Simulation summary

In1 N4 Sc2 Y1 in R3m by PBEsol → calculated smallest direct gap 1.497 eV
silicon dioxide in C2/c, -2.25% equibiaxial strain in (001) by HSE06 → calculated smallest direct gap 7.446 eV; vs observed: unstrained SiO2 (P42/mnm): optical gap 8.75 eV (single crystal, 290 K, optical absorption threshold)
ordered Ga$_{0.75}$Al$_{0.25}$N in P$\bar{4}$3m, +3% (110) biaxial strain, out-of-plane dimension fixed by HSE06@PBE → calculated smallest direct gap 3.208 eV; vs observed: Ga0.75Al0.25N (alloy, P63mc): band gap 3.95 eV (film, 106 nm, 300 K, spectroscopic ellipsometry)
Cu2GaAlO4 in P2/m, at 2.5 GPa by PBE → calculated smallest direct gap 1.370 eV
AlInO3 in R3c by PW91 → calculated smallest direct gap 2.486 eV
MgCdPb2O4 in Pm, +3.6% shear strain between [001] and [010] by PBE → calculated smallest direct gap 2.103 eV
Ge1 Si11 in Pmm2 by GW (G0W0@PBE) → calculated smallest direct gap 1.123 eV
tetragonal lanthanum oxide chloride, +3% equibiaxial strain in (100) by HSE06@PBE → calculated smallest direct gap 6.557 eV
InSe, sheet, +0.8% uniaxial strain in its plane, at right angles to a shortest lattice vector by PBE+D3(BJ) → calculated smallest direct gap 1.371 eV
lithium aluminum disulfide in R3m, in the unit cell of LiAlSe2 by PBE+D3(BJ) → calculated smallest direct gap 1.132 eV
Ba1 Ca2 Sb2 in Cmc2$_1$ by PBE+D3 → calculated smallest direct gap 0.619 eV
Ag3 I2 Na3 O2 in P$\bar{4}$m2, -1% equibiaxial strain in (001) by PBEsol → calculated smallest direct gap 1.501 eV